First-principles data

Task: estimate the rVV10 result for ordered Ta0.5Nb0.5F4 (Cmmm, No. 65) (remark: doubtful: it relaxed to a cell whose proportions differ from the given one's by over 8%).
Answer: volume 13 Å³ per atom

Q: What does AM05 give for Mg3Y6AlIn2 (Immm)?
A: The density of states within about 0.4 eV of the Fermi level is 0.673 states/eV per atom.

Q: What does MACE-MPA-0 (machine-learned potential) give for Nb3Co2Cu (P-3m1, No. 164)?
A: The volume is 15 Å³ per atom.

Task: estimate the r2SCAN meta-GGA result for LaYCoNiSe6 (R3, No. 146).
Answer: volume 21 Å³ per atom

Q: What does HSE03 give for BaCuAuF6 (C2, No. 5)?
A: The magnetic moment is 0.0 μB per atom.

Task: estimate the MS1 result for Zr2Tl (I4/mmm, No. 139).
Answer: formation energy -0.2 eV per atom

Task: estimate the MACE-MPA-0 (machine-learned potential) result for molybdenum diarsenide (P-6m2, No. 187) (remark: doubtful: it relaxed to a cell whose proportions differ from the given one's by over 8%).
Answer: volume 19 Å³ per atom
As measured, MoAs2 (C2) has a volume of 16.77 Å³/atom (diffraction).

Task: estimate the PET-OMat-S (machine-learned potential) result for CaNi2SiAs (I4mm, No. 107).
Answer: formation energy -0.7 eV per atom